PBEsol run on CeAuGe (space group P63mc, no. 186), under biaxial strain of -0.8% in the (11-20) plane finished: volume per atom = 22 Å3/atom [experiment: unstrained CeAuGe (P63mc): volume = 22.79 Å³/atom (diffraction)]
PET-MAD-S 1.6+D3(BJ) (machine-learned potential) run on C14H4Cl6N4 (space group P-1, no. 2) finished: K0 = 11 GPa
PBEsol run on K2HfTaO6 (space group P4/mmm), P4/mmm order with 67% unlike pairs finished: DOS within ~0.4 eV of EF = 0.511 states/eV per atom, ΔE vs. Fm-3m order = 8.895 meV atom⁻¹
PET-OMat-S (machine-learned potential) run on Au4Ge (space group I-42m, no. 121) finished: volume per atom = 20 Å3/atom
PBEsol run on Hf5Al (space group P-62m, no. 189) finished: volume per atom = 21 Å3/atom
MACE-MPA-0 (machine-learned potential) run on V6GaN (space group R-3, no. 148) finished: c44 = 21.38 GPa, Poisson's ratio (Voigt–Reuss–Hill average) = 0.412, polycrystalline longitudinal sound velocity = 5.094 km/s, S-wave velocity of the polycrystalline material = 1.970 km/s, ΘD (elastic) = 284.6 K
sX-LDA run on Ba2LuBiO6 (space group Fm-3m, no. 225) (remark: doubtful: it includes the strain energy of another functional's geometry) finished: energy per atom referenced to the R-3 structure = 7.14 meV atom⁻¹
LDA run on ordered In0.5Ga1.5O3 (space group Cm, no. 8) (remark: doubtful: it includes the strain energy of another functional's geometry) finished: formation energy from the elements = -2.0 eV atom⁻¹
TASK run on PbGe3Te4 (space group Cm) finished: calculated band-gap energy = 1.1 eV
PBEsol run on LaBiTe (space group P4/nmm, no. 129) finished: unit cell dimension a = 4.455 Å, lattice constant c = 9.504 Å, theoretical density = 8.370 g/cc, nearest-neighbor distance averaged over all atoms = 3.215 Å
N12 run on K2PbMnV2O8 (space group P-3m1, no. 164) finished: maximum local spin moment = 4.366 Bohr magnetons
RPA@PBEsol run on Pd5Si (space group P-62m, no. 189) (remark: doubtful: it includes the strain energy of another functional's geometry) finished: formation energy from the elements = -0.3 eV atom⁻¹
PBEsol run on BaSr2Cd3O6 (space group C2) finished: volume per atom = 18 Å3/atom
rVV10 run on Mn5Ga2Al (space group I4/mmm, no. 139) (remark: not the ground state) finished: net magnetic moment μ = 1.2 Bohr magnetons per atom
HSE06 run on ordered Si0.5Ge0.4Sn0.1 (space group Imm2, no. 44), +2.4% strain along [001], no Poisson relaxation finished: calculated band-gap energy = 0.8 eV
RPA@r²SCAN run on cadmium diphosphide (space group R3m, no. 160) finished: formation energy from the elements = 0.1 eV atom⁻¹